| Compound | Symmetry | Theory | Result | measured |
|---|---|---|---|---|
| cesium silver iron chloride double perovskite | - | r²SCAN+U+rVV10 | highest spin moment in any atom-centred sphere 4.01 μB | ordered moment 3.5 μB (for Fe, 1.5 K, neutron powder diffraction) |
| MnAlCl5 | C2/c | r²SCAN+U+rVV10 | highest spin moment in any atom-centred sphere 4.43 μB; average spin splitting in the highest 1 eV of occupied states 0.022 eV; average spin splitting within 1 eV above the conduction band minimum 0.024 eV; ΔE (lowest non-altermagnetic order minus lowest altermagnetic order) 0.0 meV per magnetic atom | - |
| Y7Co2Se2 | Imm2 | r²SCAN | highest spin moment in any atom-centred sphere 1.34 μB; average spin splitting in the highest 1 eV of occupied states 0.034 eV; average spin splitting within 1 eV above the conduction band minimum 0.031 eV; largest transport spin polarization 15 %; ΔE (lowest non-altermagnetic order minus lowest altermagnetic order) 1.4 meV per magnetic atom | - |
| ScCo2P2 | I4/mmm | r²SCAN | highest spin moment in any atom-centred sphere 0.75 μB | - |
| KAcRhO3 | C2/m | r²SCAN | highest spin moment in any atom-centred sphere 0.57 μB | - |
| AgFe(SeO3)2 | Pna2_1 | r²SCAN+U | highest spin moment in any atom-centred sphere 4.01 μB; average spin splitting in the highest 1 eV of occupied states 0.006 eV; average spin splitting within 1 eV above the conduction band minimum 0.002 eV; ΔE (lowest non-altermagnetic order minus lowest altermagnetic order) 3.7 meV per magnetic atom | - |
| Nb6FeNi | Pm-3 | r²SCAN | highest spin moment in any atom-centred sphere 2.46 μB | - |
| HfCoRhIn | F-43m | r²SCAN | highest spin moment in any atom-centred sphere 1.52 μB | - |